Simulation summary

Formula; Symmetry; Functional; Remark; net spin moment [μ_B/atom]; experiment
TiTa2CO2; Pm; r²SCAN; -; 0.0; -
W22N23; Cmmm; r²SCAN; -; 0.0; -
CaMg3Se4; P4/mmm; r2SCAN+rVV10; -; 0.0; -
CaGeN2; I-42d; r²SCAN; -; 0.0; -
LiMg2Al2PTe4; #5; r²SCAN; -; 0.0; -
Fe9Ni16Ag2Hg; P4/mmm; r²SCAN; the magnetic order is undecided; 1.4; -
Hf3GaB3Sb2; #150; PBEsol; -; 0.0; -
La3InN2; P63/mmc; r²SCAN; the magnetic order is undecided; 0.1; -
ordered Ti3In0.5Ga0.5; #187; PBEsol; -; 0.0; -
Ti36SnSi17N18; #187; PBEsol; -; 0.0; -
LiMgInTe3; #20; HSE06+D3; -; 0.0; -
titanium diphosphide; #140; r²SCAN; -; 0.0; -
Cs2Ge2O3; #199; r2SCAN+rVV10; -; 0.0; -
dysprosium oxide chloride; #166; r²SCAN; 4f moments left out; 0.0; DyOCl (tetragonal PbFCl-type, P4/nmm): saturation moment per atom 3.067 μB (single crystal, in a saturating field, along a, 2 K, magnetometry)
Sc3Ni2Ga9; #71; r²SCAN; -; 0.0; -
CsBa2Sr(CN2)(N3)F4; #67; r2SCAN+rVV10; -; 0.0; -